Calculated properties

We ran DFT-PBEsol on LaMnSbO6 (P312) (at 9 GPa) and found that its volume is 12 Å³ per atom. We ran MACE-MPA-0 (machine-learned potential) on monoclinic Pd2Ca2TeSeO12 (C2, monoclinic) and found that its volume is 13 Å³ per atom. When tetragonal In2Ir2Ca (I4/mmm, tetragonal) (starting from orthorhombic Fmmm) is calculated with rMS-RPBEl, the volume is 22 Å³ per atom. Measurements on unstrained MoAs2 (C2) find a volume of 16.77 Å³/atom (diffraction). We ran PET-OMAD-S (machine-learned potential) on monoclinic MoAs2 (C2/m, monoclinic) ((001)-plane biaxial strain: +3.6%) and found that its volume is 17 Å³ per atom. We ran DFT-PBEsol on rhombohedral CuPt3Ge6 (R-3m, rhombohedral) (+3% strain applied along the [0001] axis) and found that its volume is 18 Å³ per atom. When unstrained C6H8O4 (P1) is measured, the volume is 9.21 Å³/atom (293 K, diffraction). When triclinic C6H8O4 (P1, triclinic) ((010)-plane biaxial strain: +3.6%) is calculated with HSE06+D3, the volume is 9 Å³ per atom. When CsCoS2 (R3m) is calculated with rVV10, the volume is 21 Å³ per atom. When C12Cl8AuN5O3 (C2) is calculated with SevenNet-l3i5+D3(BJ) (machine-learned potential), the volume is 19 Å³ per atom. When orthorhombic Sn2PbTe3 (Immm, orthorhombic) is calculated with DFT (LDA), the volume is 31 Å³ per atom. We ran OFR2 on trigonal In2Al4As5Bi (P3m1, trigonal) ((0001)-plane biaxial strain: -1.5%) and found that its volume is 25 Å³ per atom. We ran DFT-PBEsol on UBiTe (P4/nmm) (+1% biaxial strain in the (001) plane) and found that its volume is 28 Å³ per atom. We ran BEEF-vdW on Ir3Co4 (Immm) (at 3 GPa) (remark: doubtful) and found that its volume is 12 Å³ per atom.